crystal & symmetry & system & observed & theory & remark & result \\
\hline
L10 FeNi & P4/mmm & - & Fe0.5Ni0.5 (alloy, Fm-3m): saturation moment per atom 1.56 μB (single crystal, 300 K, disordered, volume magnetization) & WC & - & total magnetic moment per atom 1.63 Bohr magnetons per atom \\
BaMgAsF & P4/nmm & - & a = 4.386, c = 9.592 Å (LaOAgS-type (1111) tetragonal, 293 K, powder XRD) & hybrid DFT (HSE06) & - & cell parameter a 4.393 Å; unit cell dimension c 9.645 Å; ρ 4.559 g/cm3; average nearest-neighbor distance ⟨d$_{NN}$⟩ 2.669 Å; shortest interatomic distance 2.653 Å \\
Mg$_3$YNi$_8$ & R3m, No. 160 & Cd$_{\mathrm{Mg}}$ (next to 4 Mg and 12 Ni), 1 in 12 & - & DFT (r2SCAN) & - & substitution energy E$_{sub}$ 0.56 eV \\
Nb$_2$Fe (100) surface & I4/mmm, No. 139 & 6.2 Å film & - & r2SCAN+rVV10 & - & density of states N(E) averaged over approximately E$_F$ ± 0.2 eV 1.123 states/eV per atom; spin polarization around the Fermi energy -1.00 %; maximum local spin moment 2.933 μB \\
Rh$_3$Pt$_{12}$Cu & P4/mmm, No. 123 & - & - & DFT (r2SCAN) & - & formation energy from the elements -0.04 eV atom⁻¹ \\
Sc$_2$HfIr$_9$ & P4/mmm, No. 123 & - & - & GAM & - & density of states N(E) averaged over approximately E$_F$ ± 0.4 eV 0.916 states/eV per atom \\
ordered WReS$_{0.5}$Se$_{3.5}$ & P1, No. 1 & V$_{\mathrm{Se}}^{0}$ (site 6 of 7), 24-atom cell, from the pure elements & - & hybrid DFT (HSE06) & doubtful: it includes the strain energy of another functional's geometry & E$_f$ 1.97 eV \\
ZnP2O4H4 & Pmma & Cl substituting for O (2-fold site), 1 in 16 & - & DFT-LDA & doubtful: it includes the strain energy of another functional's geometry & substitution energy E$_{sub}$ 4.71 eV \\
PdNiGe & P4/nmm, No. 129 & Sb$_{\mathrm{Pd}}$, 1 in 8 & - & LAK & doubtful: it includes the strain energy of another functional's geometry & substitution energy E$_{sub}$ 3.17 eV \\
VW$_4$CN$_4$ & P3m1, No. 156 & W$_{\mathrm{V}}^{0}$, 40-atom cell, from the pure elements & - & DFT (r2SCAN) & - & E$_f$ 2.30 eV \\
cubic strontium disilicide & - & Ge$_{\mathrm{Si}}$, 1 in 16 & - & DFT (PBEsol) & - & substitution energy E$_{sub}$ -0.06 eV \\
Mg2Rh4SnGe & P4/mmm & neutral C interstitial, 32-atom cell, from the pure elements & - & PET-OMat-S (machine-learned potential) & - & E$_f$ 3.05 eV \\
VSn$_3$SSe$_7$ & Pm, No. 6 & - & - & DFT-LDA & doubtful: it includes the strain energy of another functional's geometry & formation energy from the elements -0.42 eV atom⁻¹ \\
Na$_2$H$_6$PtO$_6$ & P-3, No. 147 & - & - & r2SCAN+D3(BJ) & - & formation energy from the elements -1.22 eV atom⁻¹ \\
ordered WS$_{1.5}$Se$_{0.5}$ & P3m1, No. 156 & Cl$_{\mathrm{Se}}$, 1 in 4 & - & rev-vdW-DF2 & - & substitution energy E$_{sub}$ 0.78 eV \\
BeTlCl3 & C2/m & - & - & DFT (PBEsol) & - & K$_0$ 13 GPa \\